First-principles data

[HISS] Y2ScGe2 (P4/mbm), (100) surface, 3.6 Å film: electronic DOS in a window of about ±0.2 eV centered on the Fermi energy = 0.995 states/eV per atom
[r2SCAN] ThNCl(101) (P4/nmm), 10.5 Å thick film: calculated energy band gap = 3.08 eV [measured: bulk ThNCl (P4/nmm): band gap 3.79 eV (UV-vis diffuse reflectance)]
[PBEsol] Sr3PdP4 (Immm), barium on the strontium site (8-fold site), 1 in every 12 substituted: electronic DOS in a window of about ±0.4 eV centered on the Fermi energy = 0.302 states/eV per atom
[r²SCAN+SOC] Pt6PdSn (P4/mmm), gallium on the tin site, 1 in every 4 substituted: electronic DOS in a window of about ±0.4 eV centered on the Fermi energy = 0.921 states/eV per atom
[SevenNet-l3i5 (machine-learned potential)] Be2Ge2P3As (C2), gallium on the beryllium site, 1 in every 8 substituted: substitution energy = 0.17 eV
[r2SCAN] TiIrGe(11-20) (P-6m2), 4.2 Å thick film: WF = 4.53 eV
[r²SCAN+rVV10] Cs2MnSe2 (Ibam), antimony on the selenium site, 1 in every 12 substituted (remark: not the ground state): cell spin magnetic moment = 29 Bohr magnetons, maximum spin magnetic moment on a single atom = 4.448 Bohr magnetons
[BEEF-vdW] IrNiSn4(101) (P4/mmm), 7.2 Å thick film (remark: doubtful: it includes the strain energy of another functional's geometry): E_surf = 0.58 J m-2
[MACE-MPA-0 (machine-learned potential)] CaAu2Al (R-3m): K0 = 58 GPa
[SevenNet-0 (machine-learned potential)] Ba3Mg3CdAu4 (Cm): K0 = 36 GPa
[PBEsol] Hf2Rh2Au(100) (P4/mbm), 11.0 Å thick film (remark: doubtful): electronic DOS in a window of about ±0.2 eV centered on the Fermi energy = 0.538 states/eV per atom
[LDA] MnGe(10-11) (P6/mmm), 10.8 Å thick film: WF = 4.25 eV
[r2SCAN] Ti2In5(100) (P4/mbm), 5.0 Å thick film: average nearest-neighbor distance = 2.864 Å, slab thickness between the outermost nuclei = 4.496 Å, shortest interatomic distance = 2.859 Å
[WC] Mg4La2AuAg (Amm2) (remark: doubtful: it includes the strain energy of another functional's geometry): E_form = -0.37 eV atom⁻¹
[PBEsol] ScRu2CoGa4 (R-3m), iron on the cobalt site, 1 in every 4 substituted: electronic DOS in a window of about ±0.4 eV centered on the Fermi energy = 0.525 states/eV per atom
[SevenNet-0 (machine-learned potential)] MnB4 (Pnnm): V/N = 7.2 Å3/atom [measured: MnB4 (C2/m): volume 7.33 Å³/atom (diffraction)]